When body-centered cubic Nb is calculated with PBEsol, the DOS near E_F (about ±0.4 eV) is 1.349 states/eV per atom, the intraband plasma frequency ω_p (isotropic average) is 9.417 eV and the orientation-averaged ρλ product is 3.841 10⁻¹⁶ Ω m². Measurements on it find a plasma energy of 7.91 eV (from infrared Drude fit, optical) and a product of resistivity and mean free path of 3.72 10⁻¹⁶ Ω m² (the material constant of Mayadas et al.).